{"formula": "α-VIr", "sg": "Cmmm", "xc": "r²SCAN", "volume [Å³ per atom]": 13.6, "measured": "volume = 13.67 Å³/atom (diffraction)"}
{"formula": "CrFeIr2", "sg": "P2/m, No. 10", "case": "2 + 2 superlattice", "xc": "SevenNet-0 (machine-learned potential)", "volume [Å³ per atom]": 13.0}
{"formula": "NaLiTi2S4", "sg": "P2_1/m, No. 11", "case": "2 + 2 superlattice", "xc": "r²SCAN", "volume [Å³ per atom]": 17.1}
{"formula": "HfZrSSe3", "sg": "Pm", "xc": "LDA", "volume [Å³ per atom]": 22.8}
{"formula": "Ir4In3Pb3", "sg": "P2/c, No. 13", "case": "2 + 2 superlattice", "xc": "PET-OMAD-S (machine-learned potential)", "volume [Å³ per atom]": 20.5}
{"formula": "Ta2Mo3W3", "sg": "Pmmn", "case": "2 + 2 superlattice", "xc": "EAM (force field)", "volume [Å³ per atom]": 16.3}
{"formula": "Sr2CuBi", "sg": "Fm-3m, No. 225", "xc": "r²SCAN", "volume [Å³ per atom]": 31.3}
{"formula": "Ni3Si", "sg": "Pm-3m", "xc": "GGA-PBEsol", "volume [Å³ per atom]": 10.4}
{"formula": "BaLu2O2", "sg": "I4/mmm", "xc": "SevenNet-0 (machine-learned potential)", "volume [Å³ per atom]": 24.0}
{"formula": "KRbTiCl5", "sg": "Pmm2, No. 25", "case": "2 + 2 superlattice", "xc": "MACE-MPA-0 (machine-learned potential)", "volume [Å³ per atom]": 31.1}
{"formula": "ReWTe4", "sg": "P-6m2, No. 187", "case": "1 + 1 superlattice", "xc": "rev-vdW-DF2", "volume [Å³ per atom]": 25.6}
{"formula": "Ti2GaO", "sg": "P63/mmc", "xc": "GGA-PBEsol", "volume [Å³ per atom]": 12.5}
{"formula": "In4HgSeTe2", "sg": "P2/m", "xc": "r²SCAN", "volume [Å³ per atom]": 28.4}
{"formula": "SnPbO2", "sg": "P21/m", "case": "4 + 4 superlattice", "xc": "rev-vdW-DF2", "volume [Å³ per atom]": 19.2}
{"formula": "MoPt2", "sg": "I4/mmm, No. 139", "xc": "SG4", "volume [Å³ per atom]": 14.9, "measured": "MoPt2 (Immm): volume = 15.06 Å³/atom (diffraction)"}
{"formula": "Ba2Ag4Zn2SiGe", "sg": "Pmm2, No. 25", "case": "1 + 1 superlattice", "xc": "r²SCAN+SOC", "volume [Å³ per atom]": 22.9}